Computed values

crystal & space group & system & method & remark & result & measured \\
\hline
Al5P3As2 & - & (010) film, about 8 Å thick ({110} on the underlying cubic axes), with N for the outermost As & HISS & - & computed band gap 2.3 eV & - \\
Ti8CO4 & P-4m2 & neutral Ti vacancy (next to 4 O), 26-atom cell & HSE06 & - & density of states within about 0.4 eV of the Fermi level 0.458 states/eV per atom & - \\
Ga$_6$SbAs$_5$(10-10) slab & P31m & film 12.1 angstroms in thickness & PBEsol & - & surface energy 0.6 J/m2 & - \\
KCrS$_2$O$_8$ & P-3 & F on the O site (4-fold site), 1/24 substitution & evGW0@r²SCAN & - & computed widest gap near the Fermi level 3.434 eV & - \\
Sn2TeS6 & P-31m & sheet, 4 layers & HSE12s & - & ionization energy 6.4 eV & - \\
intermetallic ScHf$_2$Al$_9$ & P4/mmm & - & PBEsol & - & density of states within about 0.4 eV of the Fermi level 0.376 states/eV per atom & - \\
La$_6$Bi$_3$SbTe$_2$ & C2/m & neutral La vacancy (next to 3 Bi and 3 Te), calculated in a cell of 36 atoms & PBEsol & doubtful: it relaxed to a cell whose proportions differ from the given one's by over 8% & density of states within about 0.4 eV of the Fermi level 0.290 states/eV per atom & - \\
Y$_4$CNSe$_2$ & P2/m & neutral Y self-interstitial, calculated in a cell of 32 atoms & SOGGA & - & density of states within about 0.4 eV of the Fermi level 0.303 states/eV per atom & - \\
intermetallic Pt$_4$Zn$_3$Ga(100) slab & I4/mmm & film 10.0 angstroms in thickness & BEEF-vdW & - & work function 4.9 eV & - \\
strontium aluminum silicide (SrAlSi$_2$) & P-3m1 & neutral H at an interstitial site, pure-element reservoirs, 32-atom supercell & PET-OMAD-S (machine-learned potential) & - & defect formation energy 0.0 eV & - \\
intermetallic Y$_2$CoIr$_2$Rh & C2/m & - & PBEsol & - & longitudinal speed of sound in a polycrystal 4.937 km/s; transverse speed of sound in a polycrystal 2.544 km/s; elastic Debye temperature 332.3 K & - \\
MgCu2SiS4 & Pmn21 & Pb substituting for Si, 1 in 4 & HSE06 & - & computed widest gap near the Fermi level 1.615 eV; computed gap between filled and empty levels 1.615 eV & undoped MgCu2SiS4 (Pmn21): band gap = 3.2 eV (powder, UV/Vis/NIR diffuse reflectance) \\
intermetallic U$_2$Co$_2$Sn(100) slab & P4/mbm & film 7.2 angstroms in thickness & PBEsol & - & surface energy 1.9 J/m2 & - \\
BaPt4Al4 & I4/m & (101) surface, 8.2 Å film & BEEF-vdW & doubtful: it includes the strain energy of another functional's geometry & surface energy 1.3 J/m2 & - \\
SrHOBr & C2/m & S on the O site, 1/8 substitution & evGW@r²SCAN & - & computed widest gap near the Fermi level 6.904 eV; computed gap between filled and empty levels 6.904 eV & - \\
intermetallic HfTiAg$_2$ & P4mm & Mo on the Hf site, 1/8 substitution & PBEsol+DMFT & - & largest lasting moment of a d shell in the paramagnet 0.192 μB; largest instantaneous moment of a d shell 1.849 μB & - \\
copper tin antimonide (CuSnSb) & F-43m & Zn on the Cu site, 1/8 substitution & PBEsol & - & computed gap between filled and empty levels 0.000 eV & - \\
cesium beryllium chloride (CsBeCl$_3$) & C2/m & (110) slab, film 14.0 angstroms in thickness & HSE12 & - & computed smallest direct gap 6.923 eV & - \\
tetragonal Mg$_2$TiO$_4$ & - & - & r2SCAN & - & computed widest gap near the Fermi level 3.953 eV; computed gap between filled and empty levels 3.953 eV & - \\
GaAlPAs & P3m1 & Ge on the P site, 1/9 substitution & PBEsol+D3 & doubtful: it includes the strain energy of another functional's geometry & substitution energy 1.9 eV & - \\
tantalum niobium carbide (Ta$_5$Nb$_3$C$_8$) & R-3m & N on the C site (site 1 of 4), with 12.5% nitrogen & HISS & - & density of states within about 0.4 eV of the Fermi level 0.262 states/eV per atom & - \\
TeO$_3$ & R-3c & vanadium on the Te site, 1/8 substitution & HSE06 & doubtful: the run may have ended in a false, metastable or unconverged electronic or spin state & computed widest gap near the Fermi level 2.706 eV; computed gap between filled and empty levels 0.000 eV & undoped TeO3 (VF3-type rhombohedral (phase I, beta-TeO3), R-3c): band gap = 3.25 eV (powder) \\
manganese tungsten oxide (Mn$_3$WO$_6$) & R-3 & - & BEEF-vdW & not the ground state & largest spin moment on one atom 4.465 μB & Mn3WO6 (Ni3TeO6-type, R3): ordered moment = 4.4 μB (for Mn, 5 K, neutron powder diffraction) \\
intermetallic Cs$_4$CdZnPb$_2$ & C2/m & Ag on the Cd site, 1/4 substitution & r2SCAN & - & lattice constant a 8.572 Å; lattice constant b 12.06 Å; lattice constant c 7.193 Å; mean distance from the doped site to its 2 nearest neighbours 2.787 Å; change in volume per atom -0.607 % & - \\